First-principles data

Q: What does DFT (PBE) give for monoclinic Al₄Ni₃ (C2/m)?
A: The electronic DOS in a window of about ±0.2 eV centered on the Fermi energy is 0.494 states/eV per atom.

Task: estimate the optB88-vdW result for tetragonal MgSr₄Li (I422) (biaxially strained by -1.5% in the (100) plane).
Answer: electronic DOS in a window of about ±0.2 eV centered on the Fermi energy 1.010 states/eV per atom

Task: estimate the DFT (PBEsol) result for a 2D sheet of HfSTe (biaxial strain ε∥ = +1%).
Answer: electronic DOS in a window of about ±0.2 eV centered on the Fermi energy 0.188 states/eV per atom, energy relative to the unstrained structure 1.475 meV per atom and mean in-plane 2D stress (positive = tensile) 0.718 N/m

Q: What does AM05 give for rhombohedral cadmium tin phosphide (R3m)?
A: The electronic DOS in a window of about ±0.2 eV centered on the Fermi energy is 0.130 states/eV per atom.

Task: estimate the DFT (LDA) result for trigonal MoTiSeS (P3m1) (under uniaxial strain of -1.5% in the [112̄0] direction).
Answer: electronic DOS in a window of about ±0.2 eV centered on the Fermi energy 0.650 states/eV per atom, mean carrier speed at the Fermi energy 3.963 10⁵ m/s, energy relative to the unstrained structure 2.122 meV per atom and axial stress under uniaxial loading (tensile positive) -3.066 GPa

Task: estimate the DFT (r2SCAN) result for WC-type molybdenum monocarbide.
Answer: electronic DOS in a window of about ±0.2 eV centered on the Fermi energy 0.197 states/eV per atom and mean carrier speed at the Fermi energy 5.799 10⁵ m/s

Q: What does PW91 give for tetragonal Cd₂SeTe (P4/mmm)?
A: The electronic DOS in a window of about ±0.2 eV centered on the Fermi energy is 0.307 states/eV per atom and the mean carrier speed at the Fermi energy is 4.799 10⁵ m/s.

Q: What does AM05 give for rhombohedral Sn₅C₄Ge (R3m) (at a pressure of 5 GPa)?
A: The electronic DOS in a window of about ±0.2 eV centered on the Fermi energy is 0.170 states/eV per atom.

Q: What does optB88-vdW give for B2 ruthenium aluminide?
A: The electronic DOS in a window of about ±0.2 eV centered on the Fermi energy is 0.815 states/eV per atom, the mean carrier speed at the Fermi energy is 5.466 10⁵ m/s, the isotropic shear modulus μ (Hill approximation) is 101.7 GPa, the E_Hill is 260.6 GPa, the C11 is 312.0 GPa and the C12 is 142.5 GPa.
Experiment gives it a shear modulus of 106 GPa (polycrystal, experimental column of Table 8) and a Young's modulus of 271 GPa (polycrystal, experimental column of Table 8).

Task: estimate the vdW-DF-C09 result for rhombohedral Cu₅S₄Se (R3m).
Answer: electronic DOS in a window of about ±0.2 eV centered on the Fermi energy 0.791 states/eV per atom

Task: estimate the DFT (LDA) result for tetragonal Nb₂S₅ (I4/mmm).
Answer: electronic DOS in a window of about ±0.2 eV centered on the Fermi energy 0.450 states/eV per atom

Task: estimate the DFT (r2SCAN) result for CuAu-type BiLi.
Answer: electronic DOS in a window of about ±0.2 eV centered on the Fermi energy 0.314 states/eV per atom, mean carrier speed at the Fermi energy 13.40 10⁵ m/s, isotropic shear modulus μ (Hill approximation) 14.13 GPa, E_Hill 37.72 GPa, C11 106.9 GPa and C12 6.87 GPa

Task: estimate the DFT (r2SCAN) result for tetragonal Ti₃Zr₂N₅ (I4/mmm).
Answer: electronic DOS in a window of about ±0.2 eV centered on the Fermi energy 0.406 states/eV per atom

Task: estimate the DFT (PBEsol) result for BaSrTiNbO6 (F-43m) (on the lattice of BaSrHfNbO6).
Answer: electronic DOS in a window of about ±0.2 eV centered on the Fermi energy 0.223 states/eV per atom

Task: estimate the DFT (PBEsol) result for trigonal NbZrHfN₃ (P3m1) (+2.4% biaxial strain in (0001), no Poisson relaxation).
Answer: electronic DOS in a window of about ±0.2 eV centered on the Fermi energy 0.367 states/eV per atom, energy relative to the unstrained structure 24.85 meV per atom and average in-plane stress (tensile positive) 14.29 GPa

Task: estimate the DFT (PBEsol) result for trigonal MoSi₃C₄ (P3m1).
Answer: electronic DOS in a window of about ±0.2 eV centered on the Fermi energy 0.260 states/eV per atom

Task: estimate the DFT (PBE) result for TaNbCN (Pm) (-3% uniaxial strain along [100]).
Answer: electronic DOS in a window of about ±0.2 eV centered on the Fermi energy 0.607 states/eV per atom, energy relative to the unstrained structure 5.214 meV per atom and axial stress under uniaxial loading (tensile positive) -4.323 GPa

Q: What does DFT (PBEsol) give for rhombohedral iron palladium (R3̄m)?
A: The electronic DOS in a window of about ±0.2 eV centered on the Fermi energy is 0.928 states/eV per atom, the mean carrier speed at the Fermi energy is 3.684 10⁵ m/s, the spin polarization near EF is -68.73 % and the max. atomic spin moment ms is 2.978 Bohr magnetons.
In experiments on FePd (P4/mmm), the ordered moment is 3.01 μB (powder, for Fe, neutron diffraction at room temperature).

Task: estimate the AM05 result for 9R lithium (under uniaxial strain of +2% in the [0001] direction).
Answer: electronic DOS in a window of about ±0.2 eV centered on the Fermi energy 0.492 states/eV per atom and mean carrier speed at the Fermi energy 7.780 10⁵ m/s

Task: estimate the DFT (PBEsol) result for orthorhombic ZrTi₃Si₄ (Pmmm) (biaxially strained by +1.6% in the (010) plane).
Answer: electronic DOS in a window of about ±0.2 eV centered on the Fermi energy 0.543 states/eV per atom, energy relative to the unstrained structure 4.574 meV per atom and average in-plane stress (tensile positive) 3.020 GPa

Q: What does DFT (PBE) give for rhombohedral AlB₄P₅ (R3m)?
A: The electronic DOS in a window of about ±0.2 eV centered on the Fermi energy is 0.097 states/eV per atom.

Task: estimate the rSCAN result for cubic Rh₃Ti (Pm3̄m).
Answer: electronic DOS in a window of about ±0.2 eV centered on the Fermi energy 0.860 states/eV per atom

Q: What does RPBE give for alpha′-InAg₃ (Pm3̄m) (biaxially strained by +0.5% in the (110) plane)?
A: The electronic DOS in a window of about ±0.2 eV centered on the Fermi energy is 0.288 states/eV per atom and the mean carrier speed at the Fermi energy is 12.46 10⁵ m/s.

Q: What does WC give for trigonal AlIn₅Pt₃ (P3m1)?
A: The electronic DOS in a window of about ±0.2 eV centered on the Fermi energy is 0.376 states/eV per atom.